Compound, Symmetry, Case, Functional, Remark, Result, observed
tetragonal ordered Zr0.25Ti0.75O2, P-4m2, "biaxially strained by -3.6% in the (110) plane, cell otherwise fixed", rev-vdW-DF2, doubtful, mh* (harmonic average over directions) 1.970 m_e, -
NiAg, P-6m2, -, EAM (force field), -, VRH shear modulus G 36.26 GPa; Hill-averaged Young's modulus 99.25 GPa; elastic modulus C11 177.2 GPa; elastic modulus C12 110.6 GPa; elastic modulus C13 89.12 GPa; elastic modulus C33 201.6 GPa, -
TiMoCo, Ima2, -, r²SCAN+rVV10, -, cell volume per atom 13.9 Å³ per atom, -
Sr3ZrTiRuO9, P3m1, -2.4% uniaxial strain along [0001], DFT (PBEsol), -, net magnetization 0.13 μB/atom, -
monoclinic Li4GeCO6, C2, external pressure of 16 GPa, mBJ, -, electron band mass 2.07 m_e, -
HfSi2N4, Pm, -, PET-MAD-S 1.6 (machine-learned potential), -, cell volume per atom 12.0 Å³ per atom, -
orthorhombic strontium zirconium oxide, Cmcm, -, DFT (PBE), -, cell volume per atom 14.3 Å³ per atom, SrZrO3 (Pnma): volume = 13.79 Å³/atom (diffraction)
tetragonal VMoC2, P4/mmm, -, DFT (PBE), -, cell volume per atom 9.8 Å³ per atom, -
BePO3, -, two-dimensional (2D) nanosheet, hybrid DFT (HSE06), -, conduction band minimum below the vacuum level 2.83 eV, -
hcp zinc, -, external pressure of 10 GPa, DFT (r2SCAN), -, ΔV/V0 -9.711 %, -
orthorhombic NbVSi4, F222, external pressure of 2.5 GPa, DFT (PBE), -, lattice parameter a 4.664 Å; cell length b 8.224 Å; length of lattice vector c 8.550 Å; density 5.189 g/cm³; average nearest-neighbour interatomic distance 2.512 Å; average nearest-neighbor distance at the 14-coordinate V site 2.802 Å, -
cubic HfNiGe, F-43m, same cell size and shape as HfNiSn, PET-OMat-S (machine-learned potential), -, B0 80 GPa, -
GeTiCSn, Pmm2, -, DFT (PBE), -, DOS near EF (about ±0.2 eV) 0.625 states/eV per atom, -
cubic CuAl3, Pm-3m, -, DFT (r2SCAN), -, density 4.084 g/cm³; average nearest-neighbour interatomic distance 2.749 Å; lattice parameter a 3.887 Å; minimum distance from Cu to any other atom 2.749 Å, -
Co2GeSi, P21, -1.6% biaxial strain in the (100) plane, DFT (PBEsol), -, cell volume per atom 11.1 Å³ per atom, -
cubic lithia, Pn-3m, -, PBE+U, without LO-TO splitting, maximum zone-center phonon frequency (no LO-TO splitting) 719 cm⁻¹, "Li2O (antifluorite, Fm-3m): highest zone-centre phonon = 520 cm⁻¹ (powder, Raman spectroscopy)"
monoclinic ordered Al0.5Ga0.5PS4, C2, -, DFT (PBEsol), -, ΔEf -0.47 eV/atom, -
tetragonal Ba5Fe2SbO10, I4/mmm, -, PBE+U, -, lattice parameter a 5.564 Å; length of lattice vector c 19.52 Å, -
hexagonal WCrP2I2, P-6m2, -, DFT (LDA), -, cell volume per atom 18.9 Å³ per atom, -
Re3B, Cmcm, at 15 GPa, DFT (r2SCAN), -, largest Re–ligand distance in the first coordination shell 2.220 Å; ΔV/V0 -3.439 %, -
monoclinic Ti4TaW3C4, Cm, "(001) biaxial strain, ε = +2%", DFT (r2SCAN), -, cell volume per atom 13.1 Å³ per atom, -
trigonal ordered TiReS3.5Se0.5, P3m1, -, optB88-vdW, doubtful: it includes the strain energy of another functional's geometry, ΔEf -0.85 eV/atom, -
tetragonal niobia, I4/mmm, -, PBE0@PBE, -, theoretical minimum vertical band gap 3.572 eV, "Nb2O5 (orthorhombic, Pbam): band gap = 3.5 eV"
trigonal Cu2CdSnO4, P-3m1, "biaxially strained by +3.6% in the (0001) plane, cell otherwise fixed", DFT (PBEsol), doubtful, DOS near EF (about ±0.2 eV) 0.468 states/eV per atom; strain energy 19.63 meV per atom, -
orthorhombic ZrPtSi, Pnma, shear strain of +3.6% between the [001] and [010] directions, DFT (r2SCAN), -, strain energy 7.829 meV per atom; σ_shear 4.261 GPa, -
Co3Ni3P2As4, Cm, +1.6% biaxial strain in the (010) plane, MACE-MPA-0 (machine-learned potential), -, cell volume per atom 13.6 Å³ per atom, -
Al2O3, Pbcn, -, MACE-MPA-0 (machine-learned potential), -, cell volume per atom 8.5 Å³ per atom, "Al2O3 (R-3c): volume = 8.47 Å³/atom (300 K, diffraction)"
trigonal ordered Cd0.5Zn0.5S, P3m1, +1.5% strain applied along the [1-100] axis, PET-MAD-S 1.6 (machine-learned potential), -, cell volume per atom 22.5 Å³ per atom, -
LiNbO3, C2/m, -2.25% biaxial strain in the (010) plane, DFT (PBE), -, lattice parameter a 4.976 Å; cell length b 9.845 Å; length of lattice vector c 5.038 Å; density 4.035 g/cm³; average nearest-neighbour interatomic distance 1.960 Å; shortest O–neighbor distance in the first coordination shell 1.937 Å, "unstrained LiNbO3 (point group 3m, R3c): density = 4.7 g/cm³ (single crystal)"
orthorhombic ZrNbHf2Si4, Pmmm, -, DFT (PBEsol), -, density 8.116 g/cm³; average nearest-neighbour interatomic distance 2.668 Å; lattice parameter a 3.778 Å; cell length b 4.652 Å; length of lattice vector c 7.606 Å; average first-shell bond length around the Hf site 2.848 Å, -
TiWAs2, Imm2, +1% biaxial strain in the (010) plane, DFT (PBEsol), -, lattice parameter a 3.362 Å; cell length b 3.358 Å; length of lattice vector c 11.51 Å; density 9.752 g/cm³; average nearest-neighbour interatomic distance 2.545 Å; shortest As–neighbor distance in the first coordination shell 2.539 Å, -
AgCu2N, P4/mmm, -, DFT (LDA), doubtful: it includes the strain energy of another functional's geometry, ΔEf 0.33 eV/atom, -